Calculated properties

| Crystal | Symmetry | System | experiment | Theory | Remark | Magnetic moment [μB/atom] |
|---|---|---|---|---|---|---|
| TaIrCo6 | P4/mmm | - | - | LDA | doubtful: the smearing may have much effect on the result | 0.27 |
| DyCu2Si2 | I4/mmm | -1% uniaxial strain along [001] | - | PBEsol | - | 0.94 |
| NbCo6Mo | P4/mmm | - | - | r2SCAN | - | 0.67 |
| Co4PtNi | Pmm2 | - | - | BEEF-vdW | - | 1.31 |
| MnCoB2 | Pmc21 | under 8 GPa | Co0.5Mn0.5B (alloy, Pnma) at ambient pressure: saturation moment per atom 0.4245 μB (VSM) | r2SCAN | - | 0.56 |
| U4Ir4TlIn | P4/m | +0.75% (001) biaxial strain | - | PBEsol | - | 0.26 |
| NiCo6Ge | P-6m2 | - | - | LDA | - | 1.07 |
| Fe3In | P63/mmc | spins up-up-down | - | LDA | - | 0.30 |
| NiCo2Al3 | I4/mmm | - | - | r2SCAN | - | 0.24 |
| Hf3TiCu6 | Amm2 | - | - | PBEsol | - | 0.06 |
| SrNi3O4 | Pm-3n | constrained to the CaNi3O4 lattice | - | OFR2 | - | 0.00 |
| CoSn | Pm-3m | - | - | r2SCAN | - | 0.50 |
| GdCoPb5 | P4/mmm | - | - | HSE06 | - | 1.24 |
| IrNi5 | P-62m | -1.5% (0001) biaxial strain | - | r2SCAN | - | 0.76 |
| UNI | P4/nmm | - | - | PBEsol+U+D3(BJ) | doubtful: it relaxed to a cell whose proportions differ from the given one's by over 8% | 0.67 |
| TiVSn2S8 | P-3m1 | - | - | r2SCAN | - | 0.08 |
| CrPt3S8 | C2/m | - | - | BEEF-vdW | - | 0.21 |
| TiV2SnS8 | P2/m | - | - | HSE06+D3(BJ) | - | 0.17 |
| GdNi2P2 | I4/mmm | - | - | r2SCAN | - | 1.40 |
| MnFe2Al | P4/mmm | constrained to the MnFe2Ga lattice | unstrained MnFe2Al (Fm-3m): saturation moment per atom 0.33 μB (spontaneous magnetisation) | PBEsol | - | 1.47 |
| FePbSi | Ima2 | - | - | r2SCAN | not the ground state | 0.57 |
| Rb2CrCl2Br2 | I4/mmm | - | - | r2SCAN+SOC | - | 0.57 |
| VIn4 | Im-3m | - | - | r2SCAN+SOC | - | 0.20 |
| Fe2Ir2Co2GaSi | P-4m2 | - | - | PBEsol | - | 1.05 |
| Mn2VO5 | C2/c | - | - | PBE+U | - | 1.12 |
| Pd7Ni | Fm-3m | ferromagnetic | - | mBEEF | doubtful | 0.46 |
| SmNiRuGe2 | I-4m2 | - | - | MVS | - | 1.16 |
| LaFe2Si2N | Cmmm | - | - | PBEsol | not the ground state | 0.00 |
| MnFeCo3Ni3 | P4mm | +2.4% biaxial strain in the (001) plane | - | LDA | - | 1.24 |
| MnFePt3Ni3 | C2/m | - | - | r2SCAN | - | 1.32 |
| MnPt7 | I4/mmm | +1.5% uniaxial strain along [110], other dimensions held | - | PBEsol | - | 0.56 |
| CoPtV2Si4 | Pm | - | - | vdW-DF-cx | - | 0.03 |